{"compound": "Zn₃CdS₂Se₂", "space_group": "P3m1, no. 156", "system": "neutral missing Cd atom (V_Cd), 32-site supercell", "method": "PBE+D3", "calculated largest energy gap near the Fermi level [eV]": 1.157, "calculated energy gap between occupied and unoccupied states [eV]": 0.000}
{"compound": "ilmenite magnesium metatitanate", "system": "Mg-site Li (Li_Mg), 1/8 substitution", "method": "GGA-PBE", "total spin moment per cell [μ_B]": 1, "largest single-site spin moment (m_max) [μ_B]": 0.067}
{"compound": "RuTiSi", "space_group": "Pnma, no. 62", "system": "(001) surface plane, 3.6 Å thick", "method": "GGA-PBE", "work function Φ [eV]": 3.9}
{"compound": "hexagonal diamond Si", "space_group": "P63/mmc", "method": "GGA-PBE", "V/N [A^3/atom]": 20, "measured": "Si (Fd-3m): volume = 20.02 Å³/atom (298 K, diffraction)"}
{"compound": "Sc₃Y₂N₅", "space_group": "Immm, no. 71", "system": "(010) surface plane, 9.3 Å thick", "method": "GGA-PBEsol", "ionization potential (IP) [eV]": 3.3}
{"compound": "wurtzite AlN", "space_group": "P63mc", "system": "(10-10) surface, 8.1 Å film", "method": "PW91", "ionization potential (IP) [eV]": 5.7, "measured": "AlN (P63mc): ionisation energy = 9.5 eV (air-exposed epitaxial film, unchanged after sputter and anneal, synchrotron ARUPS)"}
{"compound": "SnZrS₂Se₂", "space_group": "P2/m, no. 10", "system": "ultrathin sheet, 1 ML", "method": "rVV10", "mean density of states in a window of roughly ±0.2 eV centred on EF [states/eV per atom]": 0.162}
{"compound": "SnGeO₄", "space_group": "Cmmm, no. 65", "method": "PW91", "remark": "doubtful: it includes the strain energy of another functional's geometry", "E_f [eV/atom]": -1.5}
{"compound": "WTiSi₄", "space_group": "Amm2, no. 38", "system": "(010) surface plane, 10.0 Å thick", "method": "GGA-PBEsol", "E_surf [J m-2]": 2.0}
{"compound": "tetrataenite (NiFe)", "method": "AM05", "net magnetization [μ_B/atom]": 1.6, "measured": "Fe0.5Ni0.5 (alloy, Fm-3m): saturation moment per atom = 1.56 μB (single crystal, 300 K, disordered, volume magnetization)"}
{"compound": "HZO (HfZrO₄)", "space_group": "Pmmn, no. 59", "system": "(100) surface plane, 5.4 Å thick", "method": "GGA-PBEsol", "ionization potential (IP) [eV]": 4.7}
{"compound": "MgHgIn4S8", "space_group": "F-43m", "method": "GGA-PBEsol", "E_f [eV/atom]": -0.7}
{"compound": "nickel(II) oxide (NiO)", "space_group": "R3̄m, no. 166", "system": "Ni-site Sb (Sb_Ni), 1/14 substitution", "method": "TPSS", "remark": "doubtful: the moment doesn't fit the electron count, so bands are partly filled on this k-mesh", "total spin moment per cell [μ_B]": 1.535, "largest single-site spin moment (m_max) [μ_B]": 1.404}
{"compound": "SnGe₂SiO₈", "space_group": "Cmm2, no. 35", "system": "neutral Sn-on-Ge antisite defect (Sn_Ge) (site 2 of 2), 24-site supercell", "method": "GGA-PBEsol", "calculated largest energy gap near the Fermi level [eV]": 1.983, "calculated energy gap between occupied and unoccupied states [eV]": 1.983}
{"compound": "Y₃C₂Br", "space_group": "P3̄m1, no. 164", "method": "GGA-PBE", "remark": "doubtful: it includes the strain energy of another functional's geometry", "E_f [eV/atom]": -0.9}
{"compound": "CoRh", "space_group": "P6̄m2, no. 187", "system": "(112̄0) surface plane, 5.2 Å thick", "method": "vdW-DF-cx", "mean density of states in a window of roughly ±0.2 eV centred on EF [states/eV per atom]": 1.592, "near-EF spin polarization [%]": -28.55, "largest single-site spin moment (m_max) [μ_B]": 1.970}
{"compound": "α-silicon nitride", "system": "N-site O (O_N) (site 2 of 4), 1/16 substitution", "method": "r²SCAN", "calculated largest energy gap near the Fermi level [eV]": 5.196, "calculated energy gap between occupied and unoccupied states [eV]": 0.000, "measured": "undoped Si3N4 (P31c): optical gap = 5.6 eV (powder, diffuse reflectance edge)"}
{"compound": "CoVZrSi₂", "space_group": "I4̄m2, no. 119", "method": "GGA-PBEsol", "mean density of states in a window of roughly ±0.4 eV centred on EF [states/eV per atom]": 0.847, "near-EF spin polarization [%]": 14.74, "largest single-site spin moment (m_max) [μ_B]": 0.847}
{"compound": "MoNbS₃Se", "space_group": "P3m1, no. 156", "system": "S-site P (P_S) (site 3 of 3), 1/12 substitution", "method": "PBE+D3(BJ)", "mean density of states in a window of roughly ±0.4 eV centred on EF [states/eV per atom]": 0.389}
{"compound": "MoSSe", "system": "S-site As (As_S) in a sheet, 25% As doping", "method": "HSE", "remark": "doubtful", "total spin moment per cell [μ_B]": 0.998}
{"compound": "AlGa₂As₃", "space_group": "Imm2, no. 44", "system": "(010) surface plane, 6.0 Å thick", "method": "r2SCAN+D4", "E_vac − E_CBM [eV]": 4.9}
{"compound": "Si3Ge5", "space_group": "P-43m", "method": "GGA-PBEsol", "crystal density [g/cm^3]": 4.298, "mean nearest-neighbour (NN) spacing [angstrom]": 2.408, "lattice constant a [angstrom]": 5.571, "mean interatomic distance between germanium and its 4 nearest neighbouring atoms [angstrom]": 2.418, "mean interatomic distance between silicon and its 4 nearest neighbouring atoms [angstrom]": 2.403}
{"compound": "delta-tungsten mononitride", "system": "(112̄0) surface plane, 5.7 Å thick", "method": "WC", "remark": "doubtful", "mean density of states in a window of roughly ±0.2 eV centred on EF [states/eV per atom]": 0.353}
{"compound": "TiO2", "space_group": "Pnma", "system": "(001) surface, 18.1 Å film", "method": "DFT-LDA", "remark": "doubtful: it includes the strain energy of another functional's geometry", "E_surf [J m-2]": 1.1, "measured": "TiO2 (rutile, P42/mnm): mean surface energy = 2.2 J/m² (calorimetry)"}